compound  symmetry  case  functional  remark  result  observed
Ge1 Hf1 O8 Zr2  #8  -  SevenNet-0 (machine-learned potential)  -  E_f -2.93 eV atom⁻¹  -
Zr3CN2  Immm  +1% uniaxial strain along [001]  GGA-PBEsol  -  unit-cell parameter a 3.234 Å; b 4.575 Å; length of lattice vector c 9.833 Å; calculated density 7.162 g/cc; average nearest-neighbor distance 2.288 Å; minimum first-shell distance around N 2.288 Å  -
Co1 Pt1  #51  -  EAM (force field)  without LO-TO splitting  ω_max(Γ) 258 1/cm  -
Nb1 Re1 S8 V2  #156  -  DFT-LDA  -  near-Fermi-level density of states (DOS, window half-width ≈ 0.4 eV) 0.708 states/eV per atom  -
lautite (CuAsS)  #62  (010) plane strained biaxially by +1%  r²SCAN  -  V/N 19.5 A^3/atom  unstrained CuAsS (Pnma): volume 19.37 Å³/atom (diffraction)
C1 Ge1 Si1 Sn1  #8  -  PBE+D3(BJ)  -  near-Fermi-level density of states (DOS, window half-width ≈ 0.2 eV) 0.081 states/eV per atom  -
Al1 Ga1 N2  #156  -  DFT-LDA  -  calculated bandgap 3.19 eV  -
Al1 B1 Ga2 N4  #6  (001) plane strained biaxially by -1%  GGA-PBEsol  -  CBM effective mass 0.36 m0  -
ScAg2  I4/mmm  -  WC  -  V/N 18.1 A^3/atom  -
O7 Pb3 Ti2  #139  -  GGA-PBEsol  without LO-TO splitting  ω_max(Γ) 625 1/cm  -
C3 Ge1 Si4  #186  -  HSE  -  calculated bandgap 0.64 eV  -
Fe4 Ta1 Y1  #187  spin polarisation off  GGA-PBE  -  near-Fermi-level density of states (DOS, window half-width ≈ 0.4 eV) 1.615 states/eV per atom; ΔE relative to the FM-initialized calculation 134.5 meV per Fe atom  -